DFT results

| crystal | space group | system | functional | remark | result | expt. |
|---|---|---|---|---|---|---|
| ZnAl2O4 spinel | - | under biaxial strain of +2.4% in the (001) plane | rSCAN | - | theoretical lowest direct bandgap 4.574 eV | - |
| Li5TaO5 | C2/m | -0.8% uniaxial strain along [100] | optB88-vdW | - | strain energy 0.289 meV atom⁻¹; stress along the uniaxial loading direction (positive for tension) -1.177 GPa | - |
| ordered Si0.5Ge0.5 | #8 | +1.6% biaxial strain in (001), no Poisson relaxation | DFT-PBE | - | theoretical electronic band gap 0.37 eV | Si0.5Ge0.5 (alloy, amorphous): optical gap 1.45 eV (film, hydrogenated a-Si,Ge:H, about 50 at.% Ge, glow discharge, Tauc plot) |
| SnGe11 | #156 | - | PET-OMAD-S (machine-learned potential) | - | bulk modulus K 58 GPa | - |
| Ca2In3As3 | P4mm | - | PET-OMat-S (machine-learned potential) | - | minimum optical phonon frequency ω_min at the Γ point (imaginary modes negative) 40.86 1/cm | - |
| Y3Sc4N7 | R-3m | R-3m order with 14% unlike pairs | DFT (LDA) | doubtful: it includes the strain energy of another functional's geometry | enthalpy of formation -2.40 eV/atom | - |
| AlInN2 | P3m1 | - | rev-vdW-DF2 | - | mean atomic volume 12.3 Å³/atom | - |
| Bi2InGaO6 | #187 | - | rSCAN | doubtful: it includes the strain energy of another functional's geometry | enthalpy of formation -1.55 eV/atom | - |
| ScFeGe | #189 | NSP calculation | DFT-PBE | doubtful | E − EFM (reference started ferromagnetic) 82.92 meV per Fe atom | - |
| Fe2Co2Pd3Ni | #10 | under biaxial strain of +1.6% in the (001) plane | PW91 | - | mean atomic volume 13.3 Å³/atom | - |
| Th2CoAu3 | #187 | - | DFT-PBEsol | - | mean atomic volume 21.2 Å³/atom | - |
| anti-Ruddlesden–Popper Ba4As2O | - | - | GLLB-SC | - | hole effective mass (harmonic mean over directions) 0.422 m_e | - |
| ordered ZnS0.5Se0.5 | #115 | - | LDA (VWN) | doubtful: it includes the strain energy of another functional's geometry | ΔE relative to Cm 3.02 meV atom⁻¹ | - |
| ScBi | #225 | - | DFT-PBEsol | - | electronic DOS in a window of about ±0.2 eV centered on the Fermi energy 0.199 states/eV per atom; ⟨vF⟩ 6.372 10⁵ m/s; shear modulus (VRH average) 33.13 GPa; aggregate Young's modulus Y (VRH) 85.03 GPa; stiffness matrix element C11 152.1 GPa; stiffness matrix element C12 22.10 GPa | - |
| In2AlGaSSe3 | #156 | +1.6% strain along [1-100], no Poisson relaxation | DFT (LDA) | - | hole effective mass (harmonic mean over directions) 0.171 m_e | - |
| hexagonal NiSe | P63/mmc | - | optB88-vdW | - | mean atomic volume 15.6 Å³/atom | volume 15.55 Å³/atom (diffraction) |
| TiSn2S3Se3 | #156 | uniaxially strained by -0.8% along [1-100] | PBE+D3(BJ) | - | mean atomic volume 22.6 Å³/atom | - |
| Mo2Pd3 | #63 | - | PET-OMAD-S (machine-learned potential) | - | enthalpy of formation -0.06 eV/atom | - |
| HfGeO4 | P-4m2 | - | BLYP | - | mean atomic volume 11.5 Å³/atom | HfGeO4 (I41/a): volume 10.34 Å³/atom (diffraction) |
| Pb2HfTiO6 | #25 | under biaxial strain of -0.5% in the (100) plane | DFT-PBEsol | - | mean atomic volume 13.2 Å³/atom | - |
| NiCu5 | #123 | - | DFT-PBE | - | electronic DOS in a window of about ±0.2 eV centered on the Fermi energy 0.490 states/eV per atom | - |
| wurtzite HgTe | - | hexagonal wurtzite as starting point | DFT-PBE | - | theoretical electronic band gap 0.00 eV | HgTe (F-43m): band gap 0 eV (a semimetal, at an unstated temperature) |
| spinel CdCr2S4 | #227 | - | PET-OMat-S (machine-learned potential) | - | mean atomic volume 19.6 Å³/atom | volume 19.05 Å³/atom (diffraction) |
| BSbO4 | #141 | - | DFT-PBEsol | - | crystal density 5.994 g/cm3; mean nearest-neighbor separation 1.579 angstrom; lattice constant a 6.262 angstrom; c 5.555 angstrom; average distance from the Sb site to its 8 nearest neighbors 2.084 angstrom | - |
| TiVSi4 | #22 | at 6 gigapascals | DFT (r2SCAN) | - | mean atomic volume 12.8 Å³/atom | - |
| Mg2TiSiO6 | #146 | uniaxially strained by -2% along [1-100] | RPBE | - | mean atomic volume 10.0 Å³/atom | - |
| AlIr | R-3m | - | DFT (r2SCAN) | - | electronic DOS in a window of about ±0.2 eV centered on the Fermi energy 0.484 states/eV per atom; ⟨vF⟩ 7.446 10⁵ m/s | - |
| NaPF6 | #225 | - | AM05 | - | mean atomic volume 15.1 Å³/atom | volume 13.79 Å³/atom (diffraction) |
| Al2O3 | R3m | +2.4% uniaxial strain along [0001] | PBE+D3 | doubtful | strain energy 5.794 meV atom⁻¹; stress along the uniaxial loading direction (positive for tension) 8.294 GPa | - |
| Pb3CdSn2S6 | #65 | - | MACE-MPA-0 (machine-learned potential) | without LO-TO splitting | highest Γ-point phonon frequency 223 1/cm | - |
| PbF2 | #225 | - | DFT-PBEsol | without LO-TO splitting | highest Γ-point phonon frequency 249 1/cm | highest zone-centre phonon 257 cm⁻¹ (300 K, Raman scattering) |
| YZr2Ni3Al3 | #44 | under biaxial strain of -1.2% in the (001) plane | DFT-PBE | - | mean atomic volume 16.5 Å³/atom | - |